First-principles data

WC run on perovskite KMgF3, +0.8% biaxial strain in the (001) plane finished: average volume per atom = 13 Å³ per atom [experiment: unstrained KMgF3 (Pm-3m): volume = 12.67 Å³/atom (diffraction)]
PBE+D3(BJ) run on MgO (Fm-3m) finished: average volume per atom = 9 Å³ per atom [experiment: volume = 9.44 Å³/atom (diffraction)]